Simulation summary

In experiments on ZrO2 (P42/nmc) at ambient pressure, the volume is 11.13 Å³/atom (diffraction). At the PET-MAD-S 1.6 (machine-learned potential) level, tetragonal zirconium oxide ZrO2 [P42/nmc] (under an applied pressure of 1.5 GPa) shows an average volume per atom of 11.2 Å3/atom.

According to LDA, hexagonal ordered InSe0.5S0.5 [P63mc] has an average volume per atom of 26.3 Å3/atom.

Experiment gives unstrained InBO3 (R-3c) a volume of 10.36 Å³/atom (296 K, diffraction). According to GGA-PBEsol, calcite-type InBO3 (-0.5% (0001) biaxial strain) has an average volume per atom of 10.5 Å3/atom.

In the lab, TiPt3 (Pm-3m) shows a volume of 14.80 Å³/atom (diffraction). At the LDA level, Cu3Au-type TiPt3 shows an average volume per atom of 14.6 Å3/atom.

According to GGA-PBE, rhombohedral ordered Ga0.75Al0.25Sb [R3m] (+2% [0001] uniaxial strain) has an average volume per atom of 30.4 Å3/atom.

According to GGA-PBEsol, orthorhombic hafnium zirconium nitride HfZrN [Cmmm] (-1% [010] uniaxial strain) has an average volume per atom of 15.3 Å3/atom.

According to AM05, In3AsSb2 [I-4m2] has an average volume per atom of 33.2 Å3/atom.

As measured, Li2GeO3 (Cmc21) has a volume of 10.66 Å³/atom (diffraction). According to PET-OMat-S+D3(BJ) (machine-learned potential), orthorhombic Li2GeO3 [Cmc21] has an average volume per atom of 10.6 Å3/atom.

According to PBE+D3(BJ), trigonal Sn3S5Se [P3m1] (-1.5% (0001) biaxial strain) has an average volume per atom of 22.6 Å3/atom.

According to MACE-MPA-0 (machine-learned potential), tetragonal potassium bismuth hafnium oxide KBiHf2O6 [P4/mmm] has an average volume per atom of 14.1 Å3/atom.

At the SevenNet-l3i5 (machine-learned potential) level, orthorhombic Nb4Hf4CN7 [Amm2] (under an applied pressure of 5 GPa) shows an average volume per atom of 11.2 Å3/atom.

As measured, SiS2 (I-42d) has a volume of 21.34 Å³/atom (diffraction). At the GGA-PBEsol level, HP3-SiS2 shows an average volume per atom of 21.7 Å3/atom.